{"formula": "In₂AlBP₄", "sg": "Amm2", "xc": "r²SCAN", "remark": "without LO-TO splitting", "maximum zone-center phonon frequency (no LO-TO splitting) [cm^-1]": 585}
{"formula": "KLaAg₂I₆", "sg": "R3", "xc": "HSE06", "computed direct gap Eg,dir [eV]": 2.930}
{"formula": "SiC", "sg": "P6̄m2", "case": "at 1 GPa", "xc": "HSE06", "computed energy gap [eV]": 2.48, "measured": "SiC (6H, P63mc) at ambient pressure: band gap = 3.02 eV (indirect)"}
{"formula": "TiAgB", "sg": "Cmcm", "case": "-1.2% biaxial strain parallel to (100)", "xc": "r²SCAN", "average volume per atom [Å³ per atom]": 12.4}
{"formula": "Ga2Al3N3P2", "sg": "R3m", "xc": "GGA-PBEsol", "remark": "without LO-TO splitting", "maximum zone-center phonon frequency (no LO-TO splitting) [cm^-1]": 690}
{"formula": "FeCoTe₂", "sg": "P3̄m1", "xc": "LDA", "average volume per atom [Å³ per atom]": 16.7}
{"formula": "CuTiSn", "sg": "P63mc", "xc": "WC", "computed energy gap [eV]": 0.00}
{"formula": "TiAl₃", "sg": "P6₃/mmc", "xc": "LDA", "average DOS within approximately ±0.2 eV of the Fermi level [states/eV per atom]": 0.600, "total energy with respect to the I4/mmm structure [meV atom⁻¹]": 79.25}
{"formula": "ZrTaSi", "sg": "P4/nmm", "xc": "PBEsol+SOC", "average DOS within approximately ±0.2 eV of the Fermi level [states/eV per atom]": 0.447}
{"formula": "ordered CuS₀.₅Te₀.₅", "sg": "P4̄m2", "case": "+0.8% biaxial strain parallel to (100)", "xc": "LDA", "average DOS within approximately ±0.2 eV of the Fermi level [states/eV per atom]": 0.637, "mean magnitude of the group velocity on the Fermi surface [10⁵ m/s]": 4.630, "strain energy per atom [meV atom⁻¹]": 0.701, "average in-plane normal stress (+ tensile, − compressive) [GPa]": 0.510}
{"formula": "SiGe2S6", "sg": "Fdd2", "xc": "HSE06", "computed direct gap Eg,dir [eV]": 3.516}
{"formula": "WAl₂Cu", "sg": "P4/mmm", "xc": "PET-OMat-S (machine-learned potential)", "C44 [GPa]": 53.06, "Poisson's ratio (Voigt–Reuss–Hill average)": 0.400, "polycrystalline P-wave velocity [km/s]": 4.718, "vt (polycrystal) [km/s]": 1.930, "elastic Debye temperature θD [K]": 267.1}
{"formula": "CsCu2BiCl6", "sg": "R-3", "xc": "GGA-PBEsol", "bulk modulus [GPa]": 15}
{"formula": "InGa₂BSb₃P", "sg": "Cm", "case": "under biaxial strain of +2% in the (010) plane, other dimensions fixed", "xc": "PET-OMat-S (machine-learned potential)", "remark": "without LO-TO splitting", "maximum zone-center phonon frequency (no LO-TO splitting) [cm^-1]": 548}
{"formula": "YNiSi2", "sg": "R-3m", "xc": "LDA", "computed energy gap [eV]": 0.00}
{"formula": "ordered Ta₀.₂₅Nb₀.₇₅S₂", "sg": "R3m", "xc": "rVV10", "formation energy per atom [eV/atom]": -1.17}
{"formula": "RuCo₂Ni₂", "sg": "R3̄m", "case": "+1.6% biaxial strain parallel to (0001)", "xc": "MACE-MPA-0 (machine-learned potential)", "lowest ω_opt(Γ) (< 0 if imaginary) [cm^-1]": 79.38}
{"formula": "2H-WSe₂", "sg": "P6₃/mmc", "case": "under +3.6% shear between [112̄0] and [0001]", "xc": "HSE12", "computed energy gap [eV]": 1.66, "measured": "unstrained WSe2 (2H, P63/mmc): band gap = 1.2 eV"}
{"formula": "InAl₃Ga₃P₄Sb₃", "sg": "Cm", "case": "+3% biaxial strain parallel to (001)", "xc": "optB88-vdW", "computed energy gap [eV]": 0.29}
{"formula": "V₆NbMo", "sg": "Amm2", "xc": "GGA-PBEsol", "average DOS within approximately ±0.2 eV of the Fermi level [states/eV per atom]": 1.532, "shear modulus (VRH average) [GPa]": 38.49, "Young's modulus (Voigt–Reuss–Hill average) [GPa]": 108.6, "Poisson's ratio (Voigt–Reuss–Hill average)": 0.411, "polycrystalline P-wave velocity [km/s]": 5.845, "vt (polycrystal) [km/s]": 2.275}
{"formula": "Ag2In2SeS3", "sg": "Pm", "xc": "HSE06", "remark": "doubtful", "computed energy gap [eV]": 0.26}
{"formula": "Ta₃Cu₂Al₃", "sg": "P3m1", "xc": "PET-OMat-S (machine-learned potential)", "formation energy per atom [eV/atom]": 0.01}
{"formula": "AlIn₃P₃Sb", "sg": "Pm", "xc": "HSE06", "computed energy gap [eV]": 0.87}
{"formula": "NbRuSi", "sg": "P6̄m2", "case": "+2% biaxial strain parallel to (101̄0)", "xc": "PET-OMat-S (machine-learned potential)", "average volume per atom [Å³ per atom]": 15.4}